Computed values

- monoclinic ordered Ga0.8Al0.2As (Cm, No. 8): PBEsol calculated band gap 0.39 eV [experiment: Ga0.8Al0.2As (alloy, F-43m): band gap 1.7 eV (film, host layers of quantum well solar cell)]
- tetragonal MnCuAlSn (P4mm, No. 99), (001) plane strained biaxially by +2.4%: PBEsol net magnetic moment 0.00 μB per atom
- rhombohedral LiFe2AgO6 (R32, No. 155): PBEsol net magnetic moment 0.57 μB per atom
- NbTa5 (Cmmm), on the lattice of NbMo5: PBE calculated band gap 0.00 eV
- trigonal Zn2SbI (P3m1, No. 156): r2SCANh calculated band gap 0.29 eV
- trigonal MgZn2S3 (P3m1, No. 156): LDA formation energy -1.09 eV per atom
- Nb3SnSe2S6, sheet, +6% biaxial strain in its plane: PBEsol work function 5.45 eV
- cubic Li8S3O (Pm-3m, No. 221), +2.25% biaxial (001) strain at constant perpendicular cell length: PET-OMAD-S (machine-learned potential) energy relative to the unstrained cell 4.577 meV/atom, mean in-plane stress, positive in tension 2.380 GPa
- SnGe3HfSiAs8 (Pm): PET-OMAD-S (machine-learned potential) formation energy 0.12 eV per atom
- CdZnSn2O6 (R3): r2SCAN+rVV10 calculated band gap 1.66 eV
- Ag7In5 (Imm2), +0.8% uniaxial strain along [100]: PBEsol (remark: doubtful) energy relative to the unstrained cell 0.228 meV/atom
- 2H-tungsten(IV) selenide, (0001) plane strained biaxially by +2%: PBE+D3(BJ) volume 20.4 Å³ per atom [experiment: unstrained WSe2 (P63/mmc): volume 20.15 Å³/atom (diffraction)]
- Se (P3121), -2.25% biaxial strain in the (0001) plane: PBE+D3 volume 24.7 Å³ per atom [experiment: unstrained Se (P3221): volume 27.10 Å³/atom (diffraction)]
- monoclinic sodium plumbite (Na2PbO2) (C2/c, No. 15): r²SCAN mean distance from the Na site to its 2 nearest neighbours 2.230 Å
- hexagonal ScNbAs2Cl2 (P-6m2, No. 187): optB88-vdW density of states within about 0.2 eV of the Fermi level 0.632 states/eV per atom
- orthorhombic Al2AsPO8 (P222, No. 16): optB88-vdW calculated band gap 3.49 eV